Simulation summary

| formula | symmetry | case | functional | remark | result | measured |
|---|---|---|---|---|---|---|
| TiSiN2O | Cm | - | SevenNet-0 (machine-learned potential) | - | formation energy from the elements -1.8 eV/atom | - |
| GaSe (gallium monoselenide) | - | sheet, +1.6% biaxial strain in its plane | PBE+D4 | without LO-TO splitting | top zone-centre optical mode 301 1/cm | - |
| trigonal ordered BaHf0.5Ti0.5Te3 | P-3m1, No. 164 | at 3 GPa | PBE | - | density of states within about 0.2 eV of the Fermi energy 0.438 states/eV per atom | - |
| tetragonal In2AlPSb2 | I-4m2, No. 119 | on the lattice of In2AlAsSb2 | PBEsol | - | bulk modulus 44 GPa | - |
| FePtNi3 | I4mm | -2% biaxial strain in the (001) plane | PBE | - | average volume per atom 12 Å³ per atom | - |
| Cs2PbGeO4 | C2 | - | mBJ | doubtful | CBM effective mass 1.32 m_e | - |
| cubic InAlO3 | Pm-3m, No. 221 | - | PBEsol | - | density of states within about 0.2 eV of the Fermi energy 0.252 states/eV per atom | - |
| BeAl2O4 | Pnma | +1.12% shear strain between [001] and [100] | PBE | - | CBM effective mass 0.42 m_e | - |
| ZnTe (zinc telluride) | - | +1.6% uniaxial strain along [001] | bond-order (force field) | - | average volume per atom 27 Å³ per atom | unstrained ZnTe (F-43m): volume 28.22 Å³/atom (diffraction) |
| orthorhombic SiSe2 (silicon(IV) selenide) | Ibam, No. 72 | - | PBE+D3(BJ) | - | cell parameter a 5.867 Å; unit-cell parameter b 9.458 Å; unit-cell parameter c 5.843 Å; volumetric mass density 3.811 g/cm³; average nearest-neighbor distance 2.297 Å | a = 6.003 Å (quoted from Pearson's Handbook, on the paper's own axes), density 3.65 g/cm³ |
| CsPbClI2 | Pmmm | - | PBEsol | - | formation energy from the elements -1.3 eV/atom | - |
| Sc2YAl3O9 | Cmmm | - | PBE | - | formation energy from the elements -3.0 eV/atom | - |
| orthorhombic ordered Ba0.5Sr0.5ZrO3 | Pmm2, No. 25 | - | PBE | doubtful: it includes the strain energy of another functional's geometry | formation energy from the elements -3.2 eV/atom | - |
| orthorhombic ordered Hf0.5Zr0.5O2 | P2_12_12, No. 18 | - | r2SCAN | - | average volume per atom 12 Å³ per atom | - |
| FeSi-type RuSi | P213 | +3% uniaxial strain along [111], other dimensions held | vdW-DF-cx | - | strain energy 14.23 meV atom⁻¹; applied uniaxial stress (σ > 0 for tension) 11.15 GPa | - |
| rhombohedral LuZnFeO4 | R3m, No. 160 | - | PBEsol | - | average volume per atom 12 Å³ per atom | - |